We ran PBEsol on a two-dimensional structure of Co2AsTe2 and found that its density of states within about 0.4 eV of the Fermi level is 0.575 states/eV per atom.
We ran OFR2 on tetragonal Hf4AuS8 (space group I-4m2) and found that its density of states within about 0.4 eV of the Fermi level is 0.315 states/eV per atom.
When tetragonal Fe5SiGe2 (space group I4/mmm) is calculated with PBEsol, the density of states within about 0.4 eV of the Fermi level is 0.710 states/eV per atom, the spin polarisation near the Fermi level is 24.86 %, the largest spin moment on one atom is 2.490 μB, the magnetocrystalline anisotropy (positive for an easy axis) is 0.003 meV/atom, the magnetocrystalline anisotropy per volume (positive for an easy axis) is 0.048 MJ/m³ and the orbital moment of the most magnetic element is 0.000 μB.
When a neutral Li interstitial in TaMo2Si2C5 (space group P3m1) (40-atom cell) is calculated with r²SCAN, the density of states within about 0.4 eV of the Fermi level is 0.442 states/eV per atom.
We ran PBEsol on the Ta_Nb defect (site 1 of 2) in hexagonal Nb4ZnAlC2 (space group P-6m2) (on 1 of 16 sublattice sites) and found that its density of states within about 0.4 eV of the Fermi level is 0.432 states/eV per atom.
When the V_Pt (q = 0) defect in orthorhombic Fe2Co2PtNi3 (space group Pmm2) (32-atom supercell) is calculated with r²SCAN, the density of states within about 0.4 eV of the Fermi level is 0.642 states/eV per atom, the spin polarisation near the Fermi level is -58.48 %, the net spin moment of the cell is 48.42 μB and the largest spin moment on one atom is 3.258 μB.
We ran HSE06 on monoclinic Sn2GeSi3C2 (space group Pm) and found that its density of states within about 0.4 eV of the Fermi level is 0.110 states/eV per atom.
We ran r²SCAN on the Ca_Ba defect in hexagonal BaSi2 (space group P6/mmm) (on 1 of 12 sublattice sites) and found that its density of states within about 0.4 eV of the Fermi level is 0.522 states/eV per atom.
When the V_Ti (q = 0) defect (site 2 of 2) in hexagonal Ti4C2AsP (space group P-6m2) (32-atom supercell) is calculated with PBEsol, the density of states within about 0.4 eV of the Fermi level is 0.484 states/eV per atom.
We ran HSE06 on the Al_Ru (q = 0) defect (8-fold site) in rhombohedral Ru3PtAl4 (space group R-3m) (32-atom supercell) and found that its density of states within about 0.4 eV of the Fermi level is 0.140 states/eV per atom.
In experiments on Sr2MnGaO5 (Ima2), the ordered moment is 3.16 μB (for Mn, neutron powder diffraction). When orthorhombic Sr2MnGaO5 (space group Ima2) is calculated with optPBE-vdW, the density of states within about 0.4 eV of the Fermi level is 0.080 states/eV per atom, the spin polarisation near the Fermi level is 99.53 % and the largest spin moment on one atom is 3.567 μB.
When TiAl3-type Pd3In (space group I4/mmm) is calculated with WC, the density of states within about 0.4 eV of the Fermi level is 0.590 states/eV per atom.
We ran LDA on ZrTa2Al4 (space group I4/mmm) and found that its density of states within about 0.4 eV of the Fermi level is 0.431 states/eV per atom.
When the V_Ir (q = 0) defect (site 3 of 3) in orthorhombic Ta3Ir5 (space group Cmmm) (32-atom supercell) is calculated with r²SCAN, the density of states within about 0.4 eV of the Fermi level is 0.620 states/eV per atom.
When a neutral Nb-on-Se antisite in Nb4InTe4Se4 (space group F-43m) (52-atom cell) is calculated with PBEsol (remark: doubtful: the cells may differ in a second way, such as a distortion that only some of them made, so their differences needn't come from the stated change), the density of states within about 0.4 eV of the Fermi level is 0.536 states/eV per atom.
We ran rSCAN on the V_Ir (q = 0) defect in tetragonal RuIrCu2Al8 (space group P422) (48-atom supercell) and found that its density of states within about 0.4 eV of the Fermi level is 0.386 states/eV per atom.